(010) CaZr5N6 surface (space group C2/m, monoclinic), 14.6 Å thick / HSE06 / theoretical electronic band gap 0.0 eV
ZrO2I2 (space group P-1, triclinic) / PBE0 / theoretical electronic band gap 4.0 eV
TiV5 (space group Cmmm, orthorhombic) / HSE03 / theoretical electronic band gap 0.0 eV
Sr2Ca2SbBiO (space group I4mm, tetragonal) / HSE06 / theoretical electronic band gap 1.4 eV
LaBiO2I2 (space group P4mm) / GW (G0W0 from r²SCAN) / theoretical electronic band gap 2.8 eV
(010) Pb4SnSe4Te surface (space group Cm, monoclinic), 4.3 Å thick / HSE12s / theoretical electronic band gap 1.8 eV; vs measured: bulk Pb4SnSe4Te (alloy, Fm-3m): band gap 0.14 eV (300 K, handbook value)
(110) Au3Ag2 surface (space group P4/m, tetragonal), 18.0 Å thick / r²SCAN+D3(BJ)+SOC / theoretical electronic band gap 0.0 eV
(010) Ga5AlN3Sb3 surface (space group Cm, monoclinic), 11.1 Å thick / r2SCAN / theoretical electronic band gap 1.1 eV
(100) ordered AlP0.5As0.5 surface (space group Pca2_1, orthorhombic), 13.6 Å thick / PBEsol / theoretical electronic band gap 1.2 eV
CsTaAs2O8 (space group C2/m) / HSE06 / theoretical electronic band gap 5.1 eV
NbWMo3 (space group I4mm), (110) surface, 6.7 Å film / HSE06 / theoretical electronic band gap 0.0 eV
(100) RuPdGeSi surface (space group Pmn2_1, orthorhombic), 9.4 Å thick / HSE06 / theoretical electronic band gap 0.0 eV